Calculated properties

| formula | space group | system | theory | remark | net spin moment [μB per atom] | measured |
|---|---|---|---|---|---|---|
| MnFe2Ni | No. 139 | +1% biaxial strain in the (001) plane | DFT (LDA) | doubtful | 0.48 | - |
| Cr3Si | Fm-3m | -0.8% uniaxial strain along [001] | r²SCAN-L | doubtful | 0.50 | - |
| FeCo2Ga | No. 225 | -0.75% uniaxial strain along [111] | rSCAN | - | 1.29 | unstrained FeCo2Ga (Fm-3m): saturation moment per atom = 1.292 μB |
| RuCo2Ni2 | No. 12 | - | DFT (PBEsol) | - | 0.84 | - |
| IrWO5 | No. 107 | - | DFT (PBEsol) | doubtful | 0.29 | - |
| GeCu2O4 | No. 70 | -1% biaxial strain in the (110) plane | DFT (PBEsol) | doubtful: it relaxed to a cell whose proportions differ from the given one's by over 8% | 0.00 | - |
| FeRhSi2 | No. 123 | on the lattice of FeCoSi2 | DFT (r2SCAN) | - | 0.26 | - |
| Co3Si | No. 221 | +1.5% biaxial strain in the (111) plane, other dimensions held | DFT (r2SCAN) | doubtful: the run may have ended in a false, metastable or unconverged electronic or spin state | 1.02 | - |
| MnSnTaS6 | P3m1 | - | optPBE-vdW | - | 0.33 | - |
| CdMoF6 | R-3 | on the lattice of ZnMoF6 | DFT (PBEsol) | - | 0.25 | - |
| FeRh2In | No. 123 | at 3 GPa | DFT (r2SCAN) | - | 1.17 | - |
| Nb2RuNi | P4/mmm | on the lattice of W2RuNi | hybrid DFT (HSE06) | - | 0.04 | - |